First-principles data

| compound | space group | system | functional | result | measured |
|---|---|---|---|---|---|
| B2 NbRu | Pm-3m | - | PBE | atomic volume 16.0 Å³/atom | volume = 16.14 Å³/atom (diffraction) |
| tantalum tungsten molybdenum sulfide TaW2MoS8 | P-6m2, no. 187 | ε_biax = +1% in the (0001) plane, all other strains zero | LDA | average DOS within approximately ±0.4 eV of the Fermi level 0.176 states/eV per atom | - |
| Fe3Sb4O6F6 | I-43m, no. 217 | - | r2SCAN | net magnetization 0.64 μB per atom | - |
| indium aluminum phosphide In2AlP3 | I-4m2, no. 119 | - | PBEsol | c33 102.0 GPa; c44 47.25 GPa; Hill-averaged Poisson ratio 0.288; hardness (Vickers, empirical estimate) 5.438 GPa; vL (polycrystal) 5.436 km s⁻¹; shear sound speed (polycrystalline) 2.964 km s⁻¹ | - |